First-principles data

In2NP (space group P-4m2) was studied in DFT-PBEsol, where its bulk modulus equals 91 GPa.
MgPd (space group Pm-3m) (in the MgAu lattice) was studied in DFT-PBEsol, where its bulk modulus equals 61 GPa.
Measurements on Mo (Im-3m) find a bulk modulus of 267 GPa (isothermal, pressure derivative fixed from ultrasonics, diamond anvil cell XRD). Within DFT-PBE, Mo (space group Im-3m) (at 2.5 GPa) is found to have a bulk modulus of 272 GPa.
Experimentally, Ge (diamond, Fd-3m) at ambient pressure has a bulk modulus of 75 GPa (single crystal, adiabatic). Within PET-OMAD-S (machine-learned potential), Ge (pressurized to 4.5 GPa) is found to have a bulk modulus of 84 GPa.
GeC (space group R-3m) (+2.4% biaxial strain in the (0001) plane) was studied in DFT-PBEsol, where its bulk modulus equals 133 GPa.
Al5RuTi2 (space group P4/mmm) was studied in MACE-MPA-0 (machine-learned potential), where its bulk modulus equals 133 GPa.
Experiment gives AlTi (γ, P4/mmm) a bulk modulus of 111 GPa. Within DFT-PBEsol, gamma AlTi is found to have a bulk modulus of 120 GPa.
In experiments on AlAs (F-43m), the bulk modulus is 77 GPa (zincblende). Within DFT-PBEsol, AlAs is found to have a bulk modulus of 72 GPa.
In the lab, CTa (Fm-3m) shows a bulk modulus of 330 GPa. Within PET-OMAD-S (machine-learned potential), WC-type CTa (space group P-6m2) is found to have a bulk modulus of 271 GPa.
Hg3S4Zn (space group P-43m) was studied in DFT-PBEsol, where its bulk modulus equals 64 GPa.
Within DFT-PBEsol, Cd2Ga2Sr (space group I4/mmm) is found to have a bulk modulus of 54 GPa.
In experiments on NSr2 (R-3m), the bulk modulus is 33 GPa (synchrotron powder XRD in a diamond-anvil cell at room temperature). NSr2 (space group R-3m) was studied in DFT-PBE, where its bulk modulus equals 26 GPa.
sulvanite Cu3NbTe4 (space group P-43m) was studied in DFT-PBEsol, where its bulk modulus equals 36 GPa.
HgS4Zn3 (space group P-43m) was studied in DFT-PBEsol, where its bulk modulus equals 74 GPa.
GeHfNi (space group F-43m) was studied in DFT-r2SCAN, where its bulk modulus equals 159 GPa.
In experiments on AlCo (Pm-3m), the bulk modulus is 162 GPa (CsCl type). B2 AlCo (space group Pm-3m) was studied in DFT-PBEsol, where its bulk modulus equals 194 GPa.